formula & space group & system & experiment & method & remark & result \\
\hline
LiBaSb & P4/nmm & - & LiBaSb (P63/mmc): volume 31.22 Å³/atom (293 K, diffraction) & DFT (PBEsol) & - & mean atomic volume 29.9 Å^3/atom \\
IrNaS$_2$ & R$\bar{3}$m, rhombohedral & - & - & PET-MAD-S 1.6+D3(BJ) (machine-learned potential) & without LO-TO splitting & highest-frequency Γ mode without LO–TO splitting 333 cm⁻¹ \\
Zr$_6$CN$_5$ & P$\bar{3}$m1, trigonal & - & - & PET-OMat-S (machine-learned potential) & without LO-TO splitting & highest-frequency Γ mode without LO–TO splitting 572 cm⁻¹ \\
ordered Cd$_{0.25}$Hg$_{0.75}$TlCl & I$\bar{4}$2m, tetragonal & - & - & r2SCAN meta-GGA & - & calculated energy gap 0.00 eV \\
BaTe & R3m, rhombohedral & - & BaTe (Fm-3m): density 5.13 g/cm³ (298 K) & HSE06 hybrid DFT & - & a 4.869 Å; lattice constant c 25.57 Å; mass density 5.027 g/cm³; average nearest-neighbor distance 3.512 Å \\
PdFe$_4$V & F$\bar{4}$3m, cubic & on the lattice of NbFe4Pd & - & DFT (PBEsol) & doubtful & total magnetic moment per atom 1.02 μB/atom \\
SrCoO2 & P3121 & - & - & DFT (PBEsol) & - & formation energy -1.73 eV per atom \\
BaSrAl4S4Se4 & C222 & at 4 GPa & - & r2SCAN meta-GGA & - & a 5.986 Å; cell parameter along the b axis 10.59 Å; lattice constant c 10.67 Å; mass density 3.813 g/cm³; average nearest-neighbor distance 2.398 Å; distance from barium to the closest atom in its first coordination shell 3.180 Å \\
VInCaF$_6$ & P312, trigonal & - & - & HSE06 hybrid DFT & - & mean atomic volume 18.4 Å^3/atom \\
chalcopyrite MgSiAs$_2$ & - & -0.8% biaxial strain in the (100) plane & unstrained MgSiAs2 (I-42d): a = 5.908, c = 10.6 Å & r2SCAN meta-GGA & - & lattice constant c 10.61 Å; mass density 3.624 g/cm³; average nearest-neighbor distance 2.417 Å; distance from arsenic to the closest atom in its first coordination shell 2.352 Å; largest As–ligand distance in the first coordination shell 2.610 Å; relative change in the (100) interplanar spacing 0.754 % \\
Sb$_3$O$_4$I & P4/mmm, tetragonal & - & - & r2SCAN meta-GGA & - & mean atomic volume 17.8 Å^3/atom \\
WMgO$_4$ & C2/c, monoclinic & - & WMgO4 (wolframite, P2/c): bulk modulus 160 GPa (powder, high-pressure x-ray diffraction) & rVV10 & - & compression modulus 62 GPa \\
Ag$_2$CsF$_3$ & Immm, orthorhombic & - & - & r2SCAN meta-GGA & without LO-TO splitting & highest-frequency Γ mode without LO–TO splitting 308 cm⁻¹ \\
AgYS$_2$ & P$\bar{4}$2$_1$m, tetragonal & - & - & DFT (PBEsol) & - & compression modulus 71 GPa \\
HfTi2 & P-62m & - & - & HSE06 hybrid DFT & doubtful: it includes the strain energy of another functional's geometry & formation energy 0.05 eV per atom \\
ZnCo$_2$Cr & Fm$\bar{3}$m, cubic & - & - & r2SCAN meta-GGA & - & frequency of the lowest Γ-point optical mode (negative values denote imaginary frequencies) 186.9 cm⁻¹ \\